DFT results

[DFT (PBE)] TaNbN2 (No. 44), ε_[001] = +3%, uniaxial: volume = 11.1 Å³ per atom
[DFT (PBEsol)] Sc3Ga2AlN6 (No. 8), lattice parameters set to In3Ga2AlN6 values: electron effective mass = 0.30 electron masses
[CHGNet 0.3.0 (machine-learned potential)] CdMnTe2 (Cm), -0.75% biaxial strain in the (001) plane: volume = 34.0 Å³ per atom
[PBE+U] Mo4Mn2InO17 (P-3m1): formation energy = -1.75 eV per atom
[HSE06@PBE] CaBe2As2 (No. 164), ε_[0001] = -1%, uniaxial: calculated smallest direct gap = 2.399 eV
[SevenNet-l3i5 (machine-learned potential)] La2PbHfO6 (No. 148): bulk modulus = 94 GPa
[DFT (PBEsol)] Ba2RuTaO6 (Fm-3m) (remark: without LO-TO splitting): highest zone-center phonon = 777 cm⁻¹
[BLYP] SrHfZn6Ge3 (No. 174): volume = 19.0 Å³ per atom
[MACE-MPA-0 (machine-learned potential)] GdY3Ni4Sb4 (No. 215) (remark: without LO-TO splitting): highest zone-center phonon = 197 cm⁻¹
[PBE0] Al3AsSb2 (No. 156), biaxially strained by +1.5% in the (11-20) plane: calculated band gap = 1.49 eV
[PET-OMat-S (machine-learned potential)] lead zirconate titanate 50/50 (No. 123): volume = 13.6 Å³ per atom
[DFT (PBEsol)] In2GaPAs2 (P3m1): lowest optical phonon at the zone centre (negative if imaginary) = 38.47 cm⁻¹
[r2SCAN meta-GGA] paraelectric lithium metaniobate (remark: doubtful: it includes the strain energy of another functional's geometry): formation energy = -2.83 eV per atom; vs lab value: LiNbO3 (R3c): formation enthalpy -1338 kJ/mol, or -2.774 eV/atom
[DFT (PBE)] manganous sulfide (No. 194) (remark: not the ground state): lowest optical phonon at the zone centre (negative if imaginary) = 136.9 cm⁻¹
[MACE-MPA-0 (machine-learned potential)] LiFeS2O8 (No. 12), under 2 GPa: volume = 11.3 Å³ per atom
[DFT-LDA] copper dichloride (No. 58), biaxially strained by -2% in the (010) plane: magnetic moment = 0.00 μB per atom
[DFT (PBE)] SrCaCu2O4 (No. 123): density of states within about 0.2 eV of the Fermi level = 0.186 states/eV per atom
[DFT (PBEsol)] InGaAl2N4 (P-42m), -0.8% uniaxial strain along [001]: mean transverse strain = 0.292 %
[MACE-MPA-0 (machine-learned potential)] LuAuGe (P63mc), +0.5% uniaxial strain along [0001]: energy relative to the unstrained cell = 0.107 meV/atom, uniaxial stress, positive in tension = 0.349 GPa
[HSE06 hybrid DFT] Zn5S2Se3 (No. 119): calculated band gap = 2.56 eV; vs lab value: ZnS0.4Se0.6 (alloy, F-43m): band gap 2.83 eV (film, optical transmittance)
[LAK] HfZrN2 (No. 123), +2% strain along [100], no Poisson relaxation: density of states within about 0.2 eV of the Fermi level = 0.318 states/eV per atom, mean Fermi velocity = 9.900 10⁵ m/s, energy relative to the unstrained cell = 6.234 meV/atom, uniaxial stress, positive in tension = 8.459 GPa
[r2SCAN meta-GGA] cubic antiperovskite Ca3PbO: Poisson's ratio (Hill average) = 0.165, longitudinal speed of sound in a polycrystal = 4.989 km/s, transverse speed of sound in a polycrystal = 3.161 km/s, elastic Debye temperature = 365.2 K
[r2SCAN meta-GGA] ZnHgS2 (No. 160): electron effective mass = 0.10 electron masses
[AM05] Rb2InGaSe4 (No. 121): formation energy = -1.00 eV per atom